First-principles data

## alpha-SnSe in Pnma, two-dimensional crystal, 1 layer thick
rev-vdW-DF2 results
VBM depth below vacuum: 4.5 eV
expt.: SnSe (orthorhombic (GeS-type, Pnma)): ionisation energy = 4.92 eV ((100) face, XPS secondary cut-off)

## Ti4TeS3 in P-6m2
DFT (PBEsol) results
electronic DOS in a window of about ±0.4 eV centered on the Fermi energy: 0.634 states/eV per atom

## Al2PAs in Pmn21
DFT (PBEsol) results
remark: doubtful
m_h* (harmonic average over directions): 0.448 m₀

## (001)-oriented PbI2 surface in P42/mnm, 7.1-Å-thick slab
HSE06@PBE results
conduction band minimum below the vacuum level: 3.8 eV

## Si2GeSn in P-4m2
DFT (PBEsol) results
unit-cell parameter a: 4.077 angstrom
lattice parameter c: 5.796 angstrom

## LiSr3IrO6 in R-3c
MACE-MPA-0 (machine-learned potential) results
ΔH_f: -2.3 eV per atom

## (100)-oriented GeSi2C2Sn surface in Imm2, 7.8-Å-thick slab
DFT (PBEsol) results
surface energy γ: 1.7 J/m2

## NiAl in R-3m, (0001) biaxial strain ε = +1.6% (a {111} plane of the underlying cubic structure)
DFT (PBEsol) results
electronic DOS in a window of about ±0.4 eV centered on the Fermi energy: 0.494 states/eV per atom